Calculated properties

[r2SCAN] rock-salt PrN, ISPIN = 1 (remark: 4f levels left out): computed minimum direct band gap = 0.14 eV; vs lab value: PrN (Fm-3m): smallest direct gap = 1.03 eV (optical absorption edge)
[r2SCAN] LaPd5Hg2 (I4/mmm): compression modulus = 119 GPa
[r2SCAN] hcp Co (P63/mmc): largest local moment = 1.89 μ_B, μ_0M_s = 1.92 T, magnitude of the spin polarisation P at the Fermi energy = 68 %, lowest energy among non-FM spin configurations, referenced to FM = 141 meV per magnetic atom; vs lab value: ordered moment = 1.71 μB (powder, for Co), saturation magnetisation = 1.82 T (hcp, 0 K)
[HSEsol] tetragonal Cu16Hg8ThSi7Te32 (P-42m, #111): density = 6.66 g/cm^3, decomposition energy (negative if stable) = 35 meV per atom
[r2SCAN] trigonal Zr3TlC2Sb (P3m1, #156): density = 8.12 g/cm^3, decomposition energy (negative if stable) = 79 meV per atom, density of states at the Fermi level = 0.33 per eV per atom
[r2SCAN] (001) monoclinic Ce2MgZr5N10 surface (Cm, #8) (remark: may be polar): γ_surf = 1.41 J/m^2
[r2SCAN] tetragonal Ba4GeSe2 (I-42d, #122): magnetic moment = 0.00 μB/atom
[HSE06] half-Heusler HfPdSn (F-43m): computed bandgap energy = 0.57 eV
[the study of doping limits (r²SCAN, against HSE06's band edges)] orthorhombic SrAgAsO4 (Cmcm, #63): n-type doping limit below the conduction band minimum = 1.33 eV
[a learned potential, on slabs that it relaxed and DFT didn't] cubic Ge3N4 (I-43d, #220): area-weighted surface energy of the Wulff shape (MLIP-relaxed slabs, no DFT relaxation) = 2.24 J/m^2, Wulff area fraction of the main facet family from slabs relaxed with a machine-learning potential but not with DFT = 95 %, Wulff shape flatness (MLIP-relaxed slabs, no DFT relaxation) = 1, elongation of the Wulff polyhedron based on surface slabs relaxed by a machine-learned force field instead of DFT = 1, equilibrium morphology sphericity (slabs optimised by ML potential, not by DFT) = 0.92
[r2SCAN] orthorhombic Mg2Ag3Ga (Cmmm, #65): compression modulus = 74 GPa
[r²SCAN+rVV10] trigonal CsLi2Bi (P-3m1, #164): E_form = -0.55 eV per atom
[r²SCAN+rVV10] rhombohedral SnAs3 (R-3m, #166): atomic volume = 25.9 Å³/atom
[HSE06] monoclinic SrSn(PO4)2 (C2/c, #15): computed bandgap energy = 5.87 eV; vs lab value: SrSn(PO4)2 (phase not stated): optical gap = 3.76 eV (UV absorption edge, UV-Vis absorption)
[r2SCAN] trigonal Mg6O5(O2) (P-3m1, #164): atomic volume = 9.4 Å³/atom
[r2SCAN] orthorhombic Li17MnN6 (Pmmm, #47): E_form = -0.44 eV per atom
[r2SCAN] Heusler Ru2TiAl (Fm-3m), (111) surface: γ_surf = 2.88 J/m^2
[r2SCAN] monoclinic La2Cd2PdO7 (C2, #5): density = 7.40 g/cm^3, decomposition energy (negative if stable) = 101 meV per atom, cohesive energy (E_coh) = 4.87 eV per atom
[PBEsol] orthorhombic La2AcS4 (Cmcm, #63): E_form = -2.18 eV per atom
[r²SCAN+rVV10] (112) tetragonal AcCuSb2 surface (P4/nmm, #129): γ_surf = 0.93 J/m^2
[r2SCAN] triclinic AgIrO3 (P-1, #2): density = 8.76 g/cm^3, decomposition energy (negative if stable) = 57 meV per atom, cohesive energy (E_coh) = 4.28 eV per atom, density of states at the Fermi level = 0.25 per eV per atom
[HSE06] triclinic Al3H4C2(PO4)3 (P-1, #2): computed minimum direct band gap = 5.90 eV, density = 2.00 g/cm^3
[r²SCAN+rVV10] tetragonal ordered In2Se2.5S0.5 (I-4m2, #119), Cu_i: ΔV_rel(Cu_i) = -9.7 Å3, difference in total cell magnetic moment (with minus without one interstitial Cu atom) = 0.00 μ_B
[HSE06] triclinic BaAl2ThO6 (P-1, #2): computed minimum direct band gap = 5.64 eV